DFT results

With r²SCAN, we obtain for CoTi2WN5 (space group Cm) a formation energy per atom of -0.97 eV per atom.

With r2SCAN+rVV10, we obtain for GaGeBi2 (space group P-3m1) a formation energy per atom of 0.20 eV per atom.

Calculations on Co2NbIn (space group Fm-3m) with r²SCAN yield a formation energy per atom of -0.13 eV per atom.

With r2SCAN+U, we obtain for YNi2F7 (space group P212121) a formation energy per atom of -3.13 eV per atom.

Experimentally, RbPO3 (P21/c) has a formation enthalpy of -1237 kJ/mol (298.15 K, National Bureau of Standards evaluation of decomposition pressures). Calculations on RbPO3 (space group R3m) with r²SCAN yield a formation energy per atom of -2.17 eV per atom.

Calculations on Sb2SiS5 (space group C2/c) with r2SCAN+rVV10 yield a formation energy per atom of -0.45 eV per atom.

Calculations on CoRu2S6 (space group Pbca) with r2SCAN+rVV10 yield a formation energy per atom of -0.65 eV per atom.

Calculations on PtSb2S4 (space group Pnma) with r2SCAN+rVV10 yield a formation energy per atom of -0.31 eV per atom.

Calculations on AgCuPtS2 (space group Pmm2) with r2SCAN+rVV10 yield a formation energy per atom of -0.29 eV per atom.

With r²SCAN, we obtain for YPdRuO5 (space group P2/m) a formation energy per atom of -1.77 eV per atom.

Calculations on Mg2NiB2 (space group P4/mbm) with r²SCAN yield a formation energy per atom of 0.00 eV per atom.

Calculations on PrScSiO5 (space group C2/c) with r²SCAN yield a formation energy per atom of -3.52 eV per atom.

With r²SCAN, we obtain for Li6SeS3 (space group R-3) a formation energy per atom of -1.25 eV per atom.

With r²SCAN, we obtain for Zr3Os3AlSi2 (space group P-62m) a formation energy per atom of -0.83 eV per atom.

Calculations on ZrRu2O7 (space group P21) with r2SCAN+rVV10 yield a formation energy per atom of -1.85 eV per atom.

Calculations on CoPt4Be3 (space group P4/mmm) with r²SCAN yield a formation energy per atom of -0.63 eV per atom.

Calculations on YCuNiS4 (space group Cm) with r2SCAN+rVV10 yield a formation energy per atom of -1.01 eV per atom.

With r2SCAN+rVV10, we obtain for GeAs2S5 (space group P21/c) a formation energy per atom of -0.23 eV per atom.

With r²SCAN, we obtain for Mg5B4 (space group R-3m) a formation energy per atom of -0.11 eV per atom.

With r2SCAN+rVV10, we obtain for LaRhSe (space group P63/mmc) a formation energy per atom of -1.44 eV per atom.

Calculations on LaTa4N4 (space group I4/m) with r²SCAN yield a formation energy per atom of -1.28 eV per atom.

With r²SCAN, we obtain for MgGaCl3 (space group R3c) a formation energy per atom of -1.55 eV per atom.

With r2SCAN0, we obtain for SiBPO6 (space group Fdd2) a formation energy per atom of -2.69 eV per atom.

With r²SCAN, we obtain for Er2LuC2 (space group P21/m) a formation energy per atom of -0.49 eV per atom.

With r²SCAN, we obtain for La2Ge2VN5 (space group P-4) a formation energy per atom of -1.01 eV per atom.

Calculations on ZnTaN2 (space group R-3m) with r²SCAN yield a formation energy per atom of -0.65 eV per atom.

Calculations on MnSnVO6 (space group P21/c) with r2SCAN+U yield a formation energy per atom of -2.07 eV per atom.

Calculations on Ba2Ga4Ge13 (space group Fd-3m) (no spin) with r²SCAN yield a formation energy per atom of -0.25 eV per atom.

With r²SCAN, we obtain for Sr3TiO5 (space group C2/c) (no spin) a formation energy per atom of -3.18 eV per atom.

Calculations on NiCoScF7 (space group P-1) with r2SCAN+U yield a formation energy per atom of -3.09 eV per atom.

Calculations on MnPdPt (space group Pm) with r²SCAN yield a formation energy per atom of -0.51 eV per atom.

Calculations on Ti2FeRh5B2 (space group P4/mbm) with r²SCAN yield a formation energy per atom of -0.65 eV per atom.